Computed values

With MACE-MPA-0 (machine-learned potential), we obtain for monoclinic Mg2BN2I (C2/c, monoclinic) an E_form of -1.01 eV/atom. Calculations on calcite (CaCO3) (pressurized to 4 GPa) with PBEsol yield a computed band gap E_g of 5.09 eV. Calculations on Na2ScSbS4 (P2/m) with PBEsol yield an E_form of -1.24 eV/atom. Calculations on hexagonal RbCl (P6_3/mmc, hexagonal) with r2SCAN yield a mean atomic volume of 36.0 A^3/atom. In experiments on RbCl (Fm-3m), the volume is 35.60 Å³/atom (diffraction). Calculations on CdI2-type SiS2 (P-3m1) (-0.5% uniaxial strain along [11-20]) with r²SCAN+D3(BJ) yield a unit-cell parameter a of 3.271 Å, a cell parameter along the c axis of 5.843 Å, a mass density of 2.837 g/cm^3, a ⟨d_NN⟩ of 2.294 Å, a minimum distance from Si to its nearest neighbors of 2.294 Å and a longest Si–X distance (X = first-shell neighbor) of 2.302 Å. In the lab, unstrained SiS2 (Ibam) shows a density of 2020 kg/m³ (298 K). Calculations on orthorhombic MgRuAl (Pmmm, orthorhombic) with SCAN yield a net spin moment of 0.11 Bohr magnetons per atom. Calculations on monoclinic PtTlF6 (C2/m, monoclinic) with rVV10 (remark: doubtful: it relaxed to a cell whose proportions differ from the given one's by over 8%) yield a frequency of the lowest Γ-point optical mode (negative values denote imaginary frequencies) of -61.69 cm-1. With MGGAC, we obtain for tetragonal Hf2ZnGa (P4/mmm, tetragonal) a N(E) within ~0.2 eV of E_F of 0.724 states/eV per atom and a Fermi velocity averaged over the Fermi surface of 3.686 10⁵ m/s. With r²SCAN+D3(BJ)-ATM, we obtain for tetragonal YNbO4 (I4_1/amd, tetragonal) ([100]–[001] shear strain: +3%) an average high-frequency dielectric constant of 3.770 and an isotropically averaged refractive index n(λ → ∞) of 1.942. With HSE06, we obtain for hexagonal TiSTe (P6_3mc, hexagonal) a N(E) within ~0.2 eV of E_F of 0.313 states/eV per atom. With r2SCAN, we obtain for orthorhombic V9Ti2Re (Cmmm, orthorhombic) (under biaxial strain of +2% in the (010) plane) (remark: without LO-TO splitting) a maximum zone-center phonon frequency (no LO-TO splitting) of 268 cm-1. With PBEsol, we obtain for rhombohedral ScInS2 (R3m, rhombohedral) a mean atomic volume of 21.5 A^3/atom. With HLE17, we obtain for rhombohedral K3SbSe3 (R3m, rhombohedral) a hole effective mass (harmonic mean over directions) of 1.386 m_e. With N12, we obtain for zinc-blende GaSb ([001]–[110] shear strain: +3.6%) an E_strained − E_unstrained of 4.424 meV per atom and a shear component of the stress tensor of 1.416 GPa. Calculations on cubic ordered Ge0.125Si0.875 (P-43m, cubic) with HSE06 yield a computed lowest direct band-gap energy E_dir of 0.992 eV. Calculations on rhombohedral Hf2InN (R-3m, rhombohedral) with HSE03 yield a computed band gap E_g of 0.00 eV.